| Formula | Symmetry | Case | Functional | Mean atomic volume [Å³/atom] | lab value |
|---|---|---|---|---|---|
| CoGaS | Pmn21 | - | r2SCAN meta-GGA | 14.2 | - |
| Ta2W | No. 139 | - | EAM (force field) | 17.2 | - |
| In4Al2NAs5 | Pm | - | PET-OMat-S (machine-learned potential) | 24.9 | - |
| In5Ga2Sb3As4 | No. 160 | -2.4% uniaxial strain along [0001] | r2SCAN meta-GGA | 29.2 | - |
| SrMg2H6 | No. 123 | - | HSE06 hybrid DFT | 12.7 | - |
| KSrCO3F | P-6m2 | -1% biaxial strain in the (0001) plane | SevenNet-0 (machine-learned potential) | 16.4 | unstrained KSrCO3F (P-6m2): volume = 16.07 Å³/atom (293 K, diffraction) |
| Mg3RhGa2 | No. 71 | -1% uniaxial strain along [100] | r2SCAN+SOC | 17.8 | - |
| V2NbC2 | C2/c | - | PET-OMat-S (machine-learned potential) | 11.4 | - |
| Sc2InGaN4 | R3m | +2.4% uniaxial strain along [0001] | DFT (PBEsol) | 11.2 | - |
| Ba2CdB2O6 | No. 12 | +2% uniaxial strain along [010] | r2SCAN meta-GGA | 13.7 | - |
| InCdBiBr6 | No. 149 | - | HSE06 hybrid DFT | 37.5 | - |
| InGaZnO4 | No. 160 | -4.5% uniaxial strain along [11-20] | r2SCAN+D3(BJ) | 11.4 | - |